- NdO in Fm-3m: PET-OMat-S (machine-learned potential) volume 16.1 Å³/atom
- hexagonal CeAuSn in #186: PBEsol volume 23.9 Å³/atom; vs observed: volume 24.89 Å³/atom (diffraction)
- LuAuPF in R3m: PET-MAD-S 1.6 (machine-learned potential) volume 16.4 Å³/atom
- GeSi9 in Cm, at 1.5 GPa: GFN1-xTB (tight binding) volume 21.8 Å³/atom
- hexagonal tungsten disilicide in #181: LDA volume 13.2 Å³/atom; vs observed: WSi2 (I4/mmm): volume 13.48 Å³/atom (diffraction)
- 2H-CuGaO2 in P63/mmc: r2SCAN volume 10.9 Å³/atom; vs observed: CuGaO2 (R-3m): volume 11.32 Å³/atom (diffraction)
- trigonal In3PAsSb in #156: LDA volume 28.7 Å³/atom
- cubic PdAu2Sn in #225: RPBE volume 19.2 Å³/atom
- monoclinic CoNiO2 in #10, (001) biaxial strain, ε = -2.4%: LDA volume 8.3 Å³/atom
- orthorhombic SrTiPt2Ga2 in #44, 0.5 GPa: rev-vdW-DF2 volume 19.7 Å³/atom
- monoclinic HfSeTe in #10, uniaxial [100] strain of -2.4%: vdW-DF-cx volume 26.5 Å³/atom
- cubic perovskite BaMoO3 in #221: PBE+U volume 13.6 Å³/atom
- trigonal In2AlP3 in #164, P3m1 atomic arrangement with 33% mixed pairs: PET-OMAD-S (machine-learned potential) volume 18.8 Å³/atom
- Ge3Si2C in P3m1, +2% biaxial strain in the (11-20) plane: PBEsol volume 18.7 Å³/atom
- pyrite-type ruthenium disulfide in #205: revPBE volume 15.2 Å³/atom; vs observed: volume 14.72 Å³/atom (diffraction)
- hexagonal TaNbN2 in #187, 3 GPa: vdW-DF-C09 volume 10.5 Å³/atom
- orthorhombic CuInSnO4 in #26, 5 GPa: MACE-MPA-0 (machine-learned potential) volume 11.9 Å³/atom
- rhombohedral ZrTi2Cr2N5 in #160, uniaxial [0001] strain of +1%: PET-OMat-S (machine-learned potential) volume 9.8 Å³/atom
- monoclinic GeSiN2O in #8, uniaxial [100] strain of -1.5%: PET-MAD-S 1.6 (machine-learned potential) volume 12.6 Å³/atom
- tetragonal Ti2Nb2Co5Ni in #123, uniaxial [110] strain of -0.75%: PBE volume 13.2 Å³/atom
- tetragonal Mn5Ni4Zn3O16 in #115: PBE+U volume 10.8 Å³/atom
- monoclinic Sc2Nb2AuCu in #8, (001) biaxial strain, ε = -0.75%: PBEsol volume 17.6 Å³/atom
- rhombohedral Ga2ScAlO6 in #148: MACE-MPA-0 (machine-learned potential) volume 10.5 Å³/atom
- orthorhombic CSi2O6 in #21: PBE volume 11.8 Å³/atom
- AgAl in R-3m, -1.2% biaxial strain in the (0001) plane: PET-OMAD-S (machine-learned potential) volume 15.8 Å³/atom
- La2PbTiO6 in R-3, +2.4% biaxial strain in the (0001) plane: PBE volume 16.0 Å³/atom
- tetragonal InBP2 in #115: PBE volume 18.1 Å³/atom
- MgZn5S6 in Cm, +2% uniaxial strain along [001]: PET-MAD-S 1.6+D3(BJ) (machine-learned potential) volume 19.9 Å³/atom
- TaNbN in Cm, -0.8% biaxial strain in the (001) plane: PBE volume 13.4 Å³/atom
- monoclinic SiGe in #8, (001) biaxial strain, ε = +1%: r2SCAN+rVV10 volume 21.6 Å³/atom
- hcp silver in #194, uniaxial [0001] strain of +1%: LDA volume 16.2 Å³/atom; vs observed: unstrained Ag (P63/mmc): volume 17.81 Å³/atom (diffraction)
- YO in F-43m, +1% biaxial strain in the (110) plane: PBE volume 18.7 Å³/atom